Within DFT-HSE06, α-Mg<sub>2</sub>V<sub>2</sub>O<sub>7</sub> is found to have a calculated smallest direct gap of 4.923 eV.
Within DFT-HSE06, Mn<sub>2</sub>RuC<sub>6</sub>N<sub>6</sub> (space group P-31m) is found to have a calculated smallest direct gap of 4.524 eV and a largest spin moment on one atom of 4.522 μB.
Within GW (G0W0 from r2SCAN), pyrite-type GeN<sub>2</sub> (space group Pa-3) (-3% uniaxial deformation along [111], cell otherwise fixed) is found to have a calculated smallest direct gap of 5.055 eV and a median energy of the optical transitions of 10.65 eV.
tetragonal CHN (space group I4mm) (under 3 GPa) was studied in r2SCAN+D3(BJ), where its calculated smallest direct gap equals 6.313 eV.
Within mBJ, V2MoO8 (space group Cmm2) is found to have a calculated smallest direct gap of 2.129 eV.
Within HSE06+D3, ScSiSe3 (space group R-3) (+3% biaxial strain in the (0001) plane) is found to have a calculated smallest direct gap of 2.246 eV, an energy relative to the unstrained cell of 16.03 meV/atom and a mean in-plane stress, positive in tension of 3.370 GPa.
PbHfO3 (space group Ima2) (+1.5% shear strain between [001] and [010]) was studied in DFT-PBEsol, where its calculated smallest direct gap equals 2.299 eV. In the lab, unstrained PbHfO3 (perovskite, Pbam) shows a band gap of 3.4 eV (optical measurement).
Within HSEsol, In<sub>3</sub>Ga<sub>2</sub>P<sub>4</sub>As (space group I-4m2) is found to have a calculated smallest direct gap of 1.332 eV.
WMo3Se8 (space group P-6m2) (-1% biaxial strain in the (0001) plane) was studied in GW (G0W0 from r2SCAN), where its calculated smallest direct gap equals 2.056 eV.
Sn5S2Se2Te (space group R3m) (+1.6% biaxial strain in the (10-10) plane, other dimensions held) was studied in DFT-HSE06, where its calculated smallest direct gap equals 0.400 eV, its energy relative to the unstrained cell equals 3.744 meV/atom and its mean in-plane stress, positive in tension equals 1.193 GPa.
Within LDA (VWN), γ-GaSe (space group R3m) is found to have a calculated smallest direct gap of 0.760 eV. In the lab, it shows a band gap of 2.0 eV.
Within DFT-HSE06, ZnO<sub>2</sub> (space group Pa-3) (+2% uniaxial strain parallel to [110]) is found to have a calculated smallest direct gap of 4.485 eV and a median energy of the optical transitions of 11.88 eV.